Simulation summary

crystal	symmetry	system	functional	remark	result	measured
güggenite (Cu$_2$MgO$_3$)	-	-	r²SCAN	-	computed electronic band gap 1.3 eV	band gap = 1.0 eV
BaTe$_2$O$_6$	Cmcm	-	PBE	-	ΔH$_f$ -1.5 eV per atom	-
Li2TiO3	C2/m	-	r²SCAN	-	density 3.46 g cm⁻³; energy relative to competing phases -56 meV per atom; E$_{coh}$ per atom 5.60 eV per atom	Li2TiO3 (C2/c): density = 3.42 g/cm³
BaRh2SnGe	P4/nmm	-	r²SCAN	-	ΔH$_f$ -0.7 eV per atom	-
Pt$_2$Cu$_3$Al$_3$	Pn$\bar{3}$m	-	r²SCAN	-	density 10.24 g cm⁻³; energy relative to competing phases 90 meV per atom; E$_{coh}$ per atom 4.81 eV per atom; density of states at the Fermi level 0.28 per eV per atom	-
TlSe-type thallium indium diselenide	-	-	PBEsol	-	density 7.30 g cm⁻³	density = 7.18 g/cm³ (tetragonal, single crystal, 293 K)
ScIn$_4$	Cmmm	-	r²SCAN	-	atomic volume 23 A^3/atom	-
RbTlPbO2	P21/c	-	r²SCAN	-	density 7.76 g cm⁻³; energy relative to competing phases 33 meV per atom; E$_{coh}$ per atom 3.41 eV per atom	-
TiCrBe$_2$	P4/mmm	ISPIN = 1	r²SCAN	-	atomic volume 11 A^3/atom	-
CsBaTaO4	Pnma	-	HSEsol	-	computed electronic band gap 6.0 eV	-
HoAgSe$_2$	P2/m	-	r²SCAN	4f moments left out	magnetic moment per atom 0.0 μB/atom	-
IO2F	Pnma	-	r²SCAN+D4	-	atomic volume 16 A^3/atom	-
K$_2$SO$_4$ (potassium sulphate)	P$\bar{3}$m1	-	HSE06	-	computed electronic band gap 7.1 eV	-
Na$_2$CdS$_2$	P$\bar{4}$m2	-	r²SCAN	-	magnetic moment per atom 0.0 μB/atom	-
In$_2$Al$_5$P$_7$	P3	-	r²SCAN	-	ΔH$_f$ -0.6 eV per atom	-
TlCuFe2S4	P4122	-	r²SCAN+rVV10	-	computed E$_g$^dir 1.08 eV	-